formula; symmetry; case; functional; remark; result; experiment
Cu2HgSiS2Se2; Fmm2; (110) surface, 11.1 Å film; r²SCAN; -; "mean nearest-neighbour (NN) spacing 2.276 Å; extent of the slab's atomic coordinates along the surface normal 10.86 Å; separation of the closest pair of atoms 2.049 Å"; -
Ca1 I6 Sr2; -; neutral missing calcium atom in a sheet, vs. pure elements, 45 atoms/cell; HSE; -; E_f 7.09 eV; -
Al1 In1 S2; C2/m; iodine substituting for sulfur (2-fold site), 1 of 16 replaced; HSE; doubtful; substitution energy 0.98 eV; -
BaLaAu4; I-4m2; (100) surface, 4.2 Å film; SevenNet-l3i5 (machine-learned potential); -; γ_surf 0.45 J/m²; -
Al2 B4 N5 P1; P1; -; rev-vdW-DF2; -; "calculated largest energy gap near the Fermi level 1.542 eV; calculated gap between the highest occupied and lowest unoccupied levels 1.542 eV"; -
As1 S1 U1; I4/mmm; neutral missing arsenic atom, 30-atom supercell; SOGGA; doubtful; total magnetization of the cell 20.43 Bohr magnetons; -
Mg2Al2S3Te2; P-3m1; sheet, 1 layer; r2SCAN+D3(BJ); -; heat of formation -1.18 eV atom⁻¹; -
cubic rhenium trioxide; -; phosphorus substituting for oxygen, 1 of 24 replaced; r²SCAN; doubtful; substitution energy 4.84 eV; -
Al1 In1 La1 Pd4; I-4m2; -; GGA-PBEsol; -; heat of formation -0.75 eV atom⁻¹; -
Sc1 Si8 Y7; C2/m; long dopant–dopant distance; HSE12s; doubtful: it includes the strain energy of another functional's geometry; pair association energy (negative favors association) -0.004 eV; -
Co6 Ir1 Ni2 Pt1; Pm; -; HSEsol; -; "density of states within about 0.4 eV of the Fermi energy 0.284 states/eV per atom; spin polarisation near the Fermi level -19.35 %; maximum spin magnetic moment on a single atom 2.167 Bohr magnetons"; -
Cd3 Se4 Sn1; I-42m; -; GGA-PBEsol; -; average volume per atom 30.2 Å^3/atom; -
B4 Hf1 Ta1; P6/mmm; neutral antisite tantalum on the hafnium sublattice, vs. pure elements, 54 atoms/cell; r2SCAN+SOC; doubtful: it includes the strain energy of another functional's geometry; E_f 1.33 eV; -
copper germanium sulfide (Cu₂GeS₃); Imm2; (010) surface plane, 11.0 Å thick layer; HSE; -; calculated smallest direct gap 0.752 eV; bulk Cu2GeS3 (Cc): band gap = 1.65 eV (powder, 295 K, quantum-efficiency edge)
Cu2 Se4 Si1; I-42m; neutral missing copper atom, vs. pure elements, 35 atoms/cell; r²SCAN; -; E_f 1.48 eV; -
Ge1 Mn3 Nb2; P6₃/mmc; bismuth substituting for germanium, 16.7% Bi substitution; GGA-PBEsol; -; "density of states within about 0.4 eV of the Fermi energy 1.065 states/eV per atom; spin polarisation near the Fermi level 43.39 %; total magnetization of the cell 17.39 Bohr magnetons; maximum spin magnetic moment on a single atom 1.157 Bohr magnetons"; -